Calculated properties

At the DFT (PBEsol) level, Ge3 La2 Pd2 Si1 (Amm2, No. 38) shows a density of electronic states g(E) within roughly 0.4 eV on either side of the Fermi level of 0.424 states/eV per atom and a ΔE_mix vs. Cmcm LaPdGe₂ and Cmcm LaPdSi₂ of 14.84 meV per atom.

According to DFT (PBEsol), the (101) intermetallic NiCuIn₄ surface (P4/mmm, No. 123) (film 3.6 angstroms in thickness) has a density of electronic states g(E) within roughly 0.2 eV on either side of the Fermi level of 0.610 states/eV per atom.

At the DFT (r2SCAN) level, a neutral osmium antisite on the antimony site (Os_Sb) in NbOsSb (niobium osmium antimonide) (F4̄3m, No. 216) (24-atom simulation cell) shows a total spin magnetic moment of the cell of 1.073 μB and a largest on-site spin moment of 0.455 μB.

At the hybrid DFT (HSE06) level, the (010) surface of TaNbMo2 (Cmm2) (4.6 Å film) (remark: doubtful: it includes the strain energy of another functional's geometry) shows an E_surf of 2.8 J/m2.

According to DFT (PBEsol), a neutral lead vacancy (V_Pb) (site 2 of 4) in ordered PbS₀.₁₂₅Se₀.₈₇₅ (Pmmm, No. 47) (32-atom simulation cell) has a computed maximum gap around the Fermi energy of 0.247 eV and a computed HOMO-LUMO gap of 0.000 eV.

According to DFT (r2SCAN), the (001) intermetallic Co₂Ni₃ surface (I4/mmm, No. 139) (film 17.5 angstroms in thickness) has a mean distance to the closest neighbouring atom of 2.428 Å, an extent of the slab's atomic coordinates along the surface normal of 15.87 Å and a shortest interatomic distance of 2.412 Å.

At the DFT (r2SCAN) level, 4M-YSeF shows a lattice parameter a of 9.983 Å, a length of lattice vector b of 4.085 Å and a lattice constant c of 13.03 Å. Experimentally, it has a = 9.962 Å (X-ray diffraction, on the paper's own axes).

At the r2SCAN+SOC level, sulfur on the arsenic site (S_As) (site 1 of 5) in As5 In7 Sb2 (Cm, No. 8) (sublattice concentration 1/15) (remark: doubtful: it includes the strain energy of another functional's geometry) shows a substitution energy E_sub of -0.1 eV.

At the hybrid DFT (HSE06) level, Mn substituting for Ru in SrRu2O6 (P-31m) (1 in 6) (remark: doubtful: the cells may be in different spin or electronic states, so their differences needn't come from the stated change) shows a computed maximum gap around the Fermi energy of 1.442 eV. As measured, undoped SrRu2O6 (P-31m) has a band gap of 0.4 eV (single crystal, 10 K, Ru L3 RIXS).

At the DFT (r2SCAN) level, a (111) film of Cs2ThI6 (about 14 Å thick (on the ordered crystal's own axes)) shows an electron affinity of 2.6 eV.

At the DFT (PBEsol) level, a neutral Au vacancy in AuCu3 (P63/mmc) (24-atom cell) shows a density of electronic states g(E) within roughly 0.4 eV on either side of the Fermi level of 0.334 states/eV per atom.

At the r2SCAN+rVV10 level, a neutral tungsten antisite on the tantalum site (W_Ta) (site 1 of 3) in intermetallic Ta₅W₃ (P4/mmm, No. 123) (32-atom simulation cell) shows a density of electronic states g(E) within roughly 0.4 eV on either side of the Fermi level of 0.826 states/eV per atom.